{"compound": "NbIrCo4", "space_group": "#216", "method": "HSE06", "formation energy [eV per atom]": -0.2}
{"compound": "Co2HfGa", "space_group": "P4/mmm", "system": "+3% biaxial strain in the (001) plane, other dimensions held", "method": "r²SCAN-L", "average DOS within approximately ±0.2 eV of the Fermi level [states/eV per atom]": 0.885, "average Fermi velocity [10⁵ m/s]": 2.487, "E(ε) − E(0) [meV per atom]": 25.18, "mean biaxial stress (tension positive) [GPa]": 10.16}
{"compound": "K3InBr4", "space_group": "#139", "method": "LDA", "frequency of the lowest Γ-point optical mode (negative values denote imaginary frequencies) [1/cm]": 18.09}
{"compound": "V5Si", "space_group": "#65", "method": "HSE12s", "remark": "without LO-TO splitting", "highest phonon wavenumber at q = 0 (without LO–TO splitting) [1/cm]": 428}
{"compound": "HfV2C", "space_group": "#65", "method": "PBEsol", "average DOS within approximately ±0.2 eV of the Fermi level [states/eV per atom]": 0.775, "average Fermi velocity [10⁵ m/s]": 2.627, "direction-averaged Drude plasma frequency [eV]": 3.851, "ρ_0λ averaged over transport directions [10⁻¹⁶ Ω m²]": 11.66}
{"compound": "Mg2Zn3Se4Te", "space_group": "Imm2", "method": "r²SCAN", "frequency of the lowest Γ-point optical mode (negative values denote imaginary frequencies) [1/cm]": 45.17, "ε_∞ (isotropic average)": 5.683, "polarization-averaged long-wavelength refractive index": 2.384}
{"compound": "Ti2GeN", "space_group": "#194", "method": "PET-OMat-S (machine-learned potential)", "B_0 [GPa]": 159}
{"compound": "ordered In0.75Ga0.25P0.75Sb0.25", "space_group": "#160", "system": "-1.5% [1-100] uniaxial strain", "method": "PET-OMat-S (machine-learned potential)", "volume per atom [Å3/atom]": 27}
{"compound": "YScGe2O7", "space_group": "C2", "method": "SevenNet-l3i5 (machine-learned potential)", "formation energy [eV per atom]": -2.6}
{"compound": "HfCuSiP", "space_group": "#129", "method": "PET-OMAD-S (machine-learned potential)", "remark": "without LO-TO splitting", "highest phonon wavenumber at q = 0 (without LO–TO splitting) [1/cm]": 350}
{"compound": "Ag2AsOF5", "space_group": "#44", "method": "SevenNet-l3i5 (machine-learned potential)", "remark": "without LO-TO splitting", "highest phonon wavenumber at q = 0 (without LO–TO splitting) [1/cm]": 755}
{"compound": "GeS2", "space_group": "#122", "system": "+2.4% [110] uniaxial strain", "method": "PBEsol", "volume per atom [Å3/atom]": 24, "expt.": "unstrained GeS2 (I-42d): volume 22.88 Å³/atom (diffraction)"}